First-principles data

With MACE-MPA-0 (machine-learned potential), we obtain for tetragonal MoNb2Pt (P4/mmm) (remark: without LO-TO splitting) a highest-frequency Γ mode without LO–TO splitting of 191 cm^-1. Calculations on CrV3P4 (Pm) with HSE06 hybrid DFT yield an E_f of -0.7 eV per atom. With DFT (PBEsol), we obtain for rhombohedral HgInPS (R3m) (remark: without LO-TO splitting) a highest-frequency Γ mode without LO–TO splitting of 322 cm^-1. With BLYP, we obtain for PtCu5 (P4/mmm) (remark: doubtful: it includes the strain energy of another functional's geometry) an E_f of 0.0 eV per atom. Calculations on triclinic C10H10Cl2HgN6O2 (P-1) with PET-OMAD-S+D3(BJ) (machine-learned potential) (remark: without LO-TO splitting) yield a highest-frequency Γ mode without LO–TO splitting of 3365 cm^-1. Calculations on orthorhombic Au2CdPbS4 (Pmn2_1) with r2SCAN meta-GGA yield an E_f of -0.2 eV per atom. Calculations on monoclinic HfS8TiWZr (P2/m) with HSE06 hybrid DFT yield a computed energy band gap of 0.0 eV. With PBEsol+DMFT, we obtain for CoNi5 (Cmmm) (on the lattice of CoPd5) a largest lasting magnetic moment of any d shell in the paramagnetic regime of 1.813 μB and a largest unscreened (instantaneous) d-shell local moment of 1.961 μB. With DFT (PBEsol), we obtain for monoclinic As3GaIn2 (C2/m) (under biaxial strain of -2% in the (001) plane) a lattice parameter along the a axis of 5.557 Å, a cell length b of 5.432 Å, a length of lattice vector c of 16.84 Å, a density ρ of 6.851 g/cm³, an average nearest-neighbor distance of 2.648 Å and an out-of-plane strain ε_⊥ for the (001) orientation of 1.192 %. With r2SCAN meta-GGA, we obtain for hexagonal CaNi3Si2 (P6/mmm) a bulk modulus B of 139 GPa. Calculations on orthorhombic HgS2Se2Zn3 (Pmm2) with DFT (PBEsol) (remark: doubtful) yield an average high-frequency dielectric constant of 8.075 and a directionally averaged long-wavelength refractive index of 2.842. Calculations on Sn4Ge4SeSTe6 (Pm) (+2% biaxial strain in the (001) plane) with DFT (PBEsol) yield a cell volume per atom of 27 Å3/atom. With PET-OMat-S (machine-learned potential), we obtain for tetragonal RuScZn5 (P4/mmm) an elastic constant C44 of 46.30 GPa, a VRH Poisson's ratio of 0.344, a longitudinal wave speed c_L in a polycrystal of 4.215 km/s, an aggregate shear-wave velocity V_S of 2.057 km/s and a Θ_D (elastic) of 266.3 K. With N12, we obtain for rhombohedral Mg4Se5Zn (R-3m) a cell volume per atom of 20 Å3/atom. With DFT (PBEsol), we obtain for trigonal ClLaNiO6 (P312) (remark: not the ground state) a cell volume per atom of 12 Å3/atom. Calculations on rhombohedral Br2SSr2 (R-3m) with DD-RSH-CAM yield a computed energy band gap of 5.8 eV. With r2SCAN meta-GGA, we obtain for orthorhombic PbO2 (lead dioxide) (Pnma) (under biaxial strain of +1.5% in the (010) plane) a cell volume per atom of 14 Å3/atom. Experiment gives unstrained PbO2 (P42/mnm) a volume of 13.88 Å³/atom (diffraction). With MACE-MPA-0 (machine-learned potential), we obtain for Ga3Al2As2Sb3 (I-4m2) a lowest zone-center optical phonon frequency (negative if imaginary) of 47.93 cm^-1. Calculations on Ag2BiGaSe4 (P-1) (P-1 order) with DFT (PBEsol) yield a CBM effective mass of 0.27 m_0. Calculations on tetragonal AsMgPPd5Y (P4mm) with HSE06 hybrid DFT yield an average DOS within approximately ±0.2 eV of the Fermi level of 0.157 states/eV per atom. Calculations on tetragonal Br5ClCs2Ti (I4mm) with PET-OMat-S (machine-learned potential) yield a bulk modulus B of 8 GPa. With MACE-MPA-0+D3(BJ) (machine-learned potential), we obtain for hexagonal HLaSe (P-6m2) an elastic constant C44 of 58.10 GPa, a VRH Poisson's ratio of 0.228, a longitudinal wave speed c_L in a polycrystal of 4.944 km/s, an aggregate shear-wave velocity V_S of 2.937 km/s and a Θ_D (elastic) of 362.2 K. With DFT (PBEsol), we obtain for Fe3S4 (C2/m) a density ρ of 5.593 g/cm³, an average nearest-neighbor distance of 2.193 Å, a lattice parameter along the a axis of 10.84 Å, a cell length b of 3.273 Å, a length of lattice vector c of 5.522 Å and a conventional-cell β of 116.3 deg. Measurements on it find b = 3.42 Å (X-ray diffraction, on the paper's own axes). Measurements on Fe3S4 (greigite, Fd-3m) find a density of 4.079 g/cm³ (calculated from X-ray cell). Calculations on monoclinic Ca2Cl2HgO2 (C2/m) with MGGAC (remark: doubtful) yield a hole effective mass m_h* harmonically averaged over directions of 2.436 m_0. Calculations on monoclinic Al2AsB6P2Sb5 (Cm) with r2SCAN meta-GGA yield an E_f of 0.3 eV per atom. Calculations on fcc argon (Fm-3m) with r2SCAN+D3(BJ) yield a CBM effective mass of 0.57 m_0. As measured, it has an electron mass of 0.45 m_e (solid, from Wannier series of methyl iodide impurity, impurity absorption spectra). With r2SCAN+D3(BJ), we obtain for 4Hb-TaSe2 (P63/mmc) a cell volume per atom of 22 Å3/atom. Experiment gives it a volume of 21.67 Å³/atom (diffraction). Calculations on triclinic C4H5NO4S (P-1) (under biaxial strain of +1% in the (100) plane) with GW (G₀W₀@r2SCAN) yield a computed energy band gap of 6.6 eV. Calculations on NbRu3O8 (C2/m) (at 10 GPa) with BEEF-vdW yield an average DOS within approximately ±0.4 eV of the Fermi level of 0.715 states/eV per atom. Calculations on FePdSe4 (P21/c) with HSE06 hybrid DFT yield a computed energy band gap of 0.0 eV. Calculations on hexagonal GeIrTi (P-62m) with MACE-MPA-0 (machine-learned potential) yield an E_f of -0.7 eV per atom. With rev-vdW-DF2, we obtain for S (P21/c) (-3.6% biaxial strain in the (100) plane) a cell volume per atom of 23 Å3/atom. In the lab, unstrained S (P21/c) shows a volume of 26.50 Å³/atom (diffraction).